{"formula": "Zr3S4Se2", "case": "sheet", "xc": "hybrid DFT (HSE06)", "electron affinity (EA) [eV]": 5.0}
{"formula": "2H-SiC(101̄0)", "sg": "P6₃mc", "case": "d_slab = 13.3 Å, hydrogen termination", "xc": "PBE0@PBE", "electron affinity (EA) [eV]": 1.7}
{"formula": "PdSeS", "sg": "Pca21", "case": "(010) surface, 5.7 Å film", "xc": "DFT (PBEsol)", "electron affinity (EA) [eV]": 4.5}
{"formula": "β-PbO", "sg": "Pbcm", "case": "sheet, 4 ML", "xc": "HSEsol", "electron affinity (EA) [eV]": 2.4}
{"formula": "rock-salt CaSe(001)", "case": "thickness t = 11.9 Å", "xc": "RPBE", "electron affinity (EA) [eV]": 2.1, "measured": "CaSe (Fm-3m): electron affinity 2.32 eV (temperature dependence of conductivity and thermionic emission)"}
{"formula": "Bi2Sb4TeSe8", "case": "sheet", "xc": "DFT (r2SCAN)", "electron affinity (EA) [eV]": 4.9}
{"formula": "monoclinic WSSe", "sg": "Cm", "case": "sheet, layer number N = 1", "xc": "DFT (PBE)", "remark": "doubtful", "electron affinity (EA) [eV]": 3.8}
{"formula": "monoclinic YNbO₄ (yttrium niobium oxide)", "sg": "P2/c", "case": "(001) surface plane, thickness t = 10.5 Å", "xc": "DFT (PBE)", "electron affinity (EA) [eV]": 3.5}
{"formula": "zinc-blende CdTe", "sg": "F-43m", "case": "(110) surface, 11.6 Å film", "xc": "DFT (PBEsol)", "electron affinity (EA) [eV]": 3.9, "measured": "CdTe (zinc blende, F-43m): electron affinity 4.28 eV (300 K)"}
{"formula": "orthorhombic Zn₂NCl(010)", "sg": "Pna2₁", "case": "thickness t = 3.6 Å", "xc": "DFT (PBEsol)", "electron affinity (EA) [eV]": 3.8}
{"formula": "tetragonal VLaO₄(110)", "case": "thickness t = 7.9 Å", "xc": "DFT-LDA", "electron affinity (EA) [eV]": 4.5}
{"formula": "HP3-SiS₂(110)", "case": "thickness t = 11.4 Å", "xc": "hybrid DFT (HSE06)", "electron affinity (EA) [eV]": 4.0}
{"formula": "rhombohedral InAlO₃ (indium aluminum oxide)", "sg": "R3c", "case": "(112̄0) surface plane, thickness t = 5.1 Å", "xc": "revPBE+D3(BJ)", "electron affinity (EA) [eV]": 4.3}
{"formula": "trigonal Al₂InP₂As(112̄0)", "sg": "P3m1", "case": "thickness t = 4.0 Å", "xc": "DFT (PBEsol)", "electron affinity (EA) [eV]": 3.8}
{"formula": "In₃GaSe₄ (indium gallium selenide)", "case": "sheet", "xc": "hybrid DFT (HSE06)", "remark": "doubtful", "electron affinity (EA) [eV]": 4.0}
{"formula": "rhombohedral ScInO₃ (scandium indium oxide)", "sg": "R3̄", "case": "(0001) surface plane, thickness t = 19.2 Å", "xc": "DFT-LDA", "electron affinity (EA) [eV]": 3.6}